Computed values

[r²SCAN+rVV10] CuKP2Se5 (P21/c, #14): energy of formation = -0.44 eV/atom
[r²SCAN+rVV10] GeTe (R-3m, #166), no spin: energy of formation = -0.07 eV/atom; vs measured: GeTe (R3m): formation enthalpy = -49.6 kJ/mol (at 298 K)
[GGA-PBEsol] MgAgCd (I4mm): energy of formation = -0.17 eV/atom
[r²SCAN] LuRu2Ge2 (I4/mmm): energy of formation = -0.64 eV/atom
[r²SCAN] Ra2IBrF2 (P4/nmm): energy of formation = -3.25 eV/atom
[r²SCAN+rVV10] Ag3SbSe4 (Pmn21, #31): energy of formation = -0.12 eV/atom
[GGA-PBEsol] CuNb4GeH2 (I422, #97): energy of formation = -0.33 eV/atom
[r²SCAN] CoLa7I12 (P-1, #2): energy of formation = -1.52 eV/atom
[r²SCAN] Th3P4-type La3Se4: energy of formation = -2.30 eV/atom; vs measured: formation enthalpy = -1340 kJ/mol, or -1.984 eV/atom (298 K)
[r²SCAN+rVV10] Al3GaPt2 (Pn-3m, #224): energy of formation = -0.85 eV/atom
[r²SCAN] CeSi2 (I41/amd, #141): energy of formation = -0.68 eV/atom; vs measured: formation enthalpy = -50 kcal/mol (298 K)
[r²SCAN+D4] Si4OCl4 (Amm2, #38): energy of formation = -1.11 eV/atom
[vdW-DF3-opt2] KCsO (C2/m, #12): energy of formation = -1.15 eV/atom
[r²SCAN+D3] NbBiO4 (P21, #4): energy of formation = -2.30 eV/atom
[r²SCAN+rVV10] Ba3RhN3 (P63/m): energy of formation = -0.60 eV/atom
[r²SCAN+rVV10] Cd7Se6Cl2 (P-4m2): energy of formation = -0.84 eV/atom